trigonal Y3AsS2 (space group P-3m1, no. 164), (11-20) surface plane, 3.9 Å thick film / HSE / calculated band gap: 0.0 eV
tetragonal Sc4RuZn (space group P4/mmm, no. 123) / HSE12s / calculated band gap: 0.0 eV
rhombohedral MgCd2Hg2Te5 (space group R3m, no. 160) / LDA (remark: doubtful: the gap is so narrow that the bands may be crossed or inverted) / calculated band gap: 0.1 eV
tetragonal NbPd4 (space group I4/m, no. 87), (100) surface plane, 12.5 Å thick film / HSE / calculated band gap: 0.0 eV
tetragonal TiAg4 (space group I4/m, no. 87), (100) surface plane, 9.6 Å thick film / HSEsol / calculated band gap: 0.0 eV
tetragonal CoPd4Al5 (space group P4/mmm, no. 123), (110) surface plane, 8.5 Å thick film / GGA-PBEsol / calculated band gap: 0.0 eV
ordered Zr0.5Ti0.5Pd, slab cut parallel to the (110) plane, thickness ≈ 13 Å, indices referred to the ordered cell, Pt substituted for the outermost Pd / HISS / calculated band gap: 0.0 eV
tetragonal HfTi3Ir2Al16 (space group I4mm, no. 107) / r²SCAN / calculated band gap: 0.0 eV
AgInHfS3 (space group Cmcm) / r²SCAN / calculated band gap: 1.0 eV
L12 CrPt3 (space group Pm-3m), (111) surface, 6.7 Å film / HSE / calculated band gap: 0.0 eV
tetragonal Ni4Zn (space group I4/m, no. 87), (110) surface plane, 11.8 Å thick film / HSE / calculated band gap: 0.0 eV
PtPdNi2 (space group R-3m), (11-20) surface, 8.0 Å film / r²SCAN / calculated band gap: 0.0 eV
Cd2Zn2Se3Te (space group R3m) / HSE / calculated band gap: 1.3 eV
rhombohedral IrPt3Sb8 (space group R-3, no. 148), (0001) surface plane, 7.5 Å thick film / MS-B86bl / calculated band gap: 0.0 eV
CaBi2F8, slab cut parallel to the (100) plane, thickness t ≈ 8 Å (ordered-cell indices) / HSE / calculated band gap: 5.7 eV
beta-Zn2V2O7 / HSE / calculated band gap: 3.4 eV
rhombohedral Pb3Sn2Se2Te3 (space group R3m, no. 160), (11-20) surface plane, 8.8 Å thick film / vdW-DF-cx / calculated band gap: 0.8 eV
Hf3ZrBi2P2 (space group P3m1) / GGA-PBEsol / calculated band gap: 0.0 eV
tetragonal ordered MgSe0.5Te0.5 (space group I-42d, no. 122) / SCAN+rVV10 / calculated band gap: 3.0 eV
monoclinic BaScAgSe3 (space group P2_1/m, no. 11) / AM05+U / calculated band gap: 0.6 eV
Sc6GeS5 (space group C2/m) / HSE / calculated band gap: 0.0 eV
rhombohedral ordered Zr0.75Ti0.25S2 (space group R-3m, no. 166), 2D sheet, 3 ML / HSE12s / calculated band gap: 1.5 eV
Sr2AuBi, slab cut parallel to the (110) plane, slab thickness of about 8 Å / optB88-vdW / calculated band gap: 0.0 eV
MgGeO3 (space group Cm) / HSE06@PBE / calculated band gap: 2.0 eV [observed: MgGeO3 (Pbca): optical gap = 5.68 eV (polycrystal, 295 K, diffuse reflectance)]
AgZn2GaSe4 (space group Fmm2) / HSE / calculated band gap: 1.8 eV
LaPtGa2, slab cut parallel to the (001) plane, thickness ≈ 9 Å, indices referred to the ordered cell, In substituted for the outermost Ga / HSE / calculated band gap: 0.0 eV
rhombohedral SbP3 (space group R3m, no. 160) / LDA / calculated band gap: 0.0 eV
IrPtCo6Ni2 (space group Pm) / GAM / calculated band gap: 0.0 eV
tetragonal RbAuO (space group I4/mmm, no. 139) / r²SCAN / calculated band gap: 1.8 eV
tetragonal NbCoSi (space group P4/nmm, no. 129), (001) surface plane, 6.2 Å thick film / HSE / calculated band gap: 0.0 eV
orthorhombic Ca2Au2Cu (space group Immm, no. 71), (100) surface plane, 4.2 Å thick film / GGA-PBEsol / calculated band gap: 0.0 eV
Li2TlCl3, (010) film, about 8 Å thick (on the ordered crystal's own axes), with Cs for the outermost Tl / HISS+SOC / calculated band gap: 5.3 eV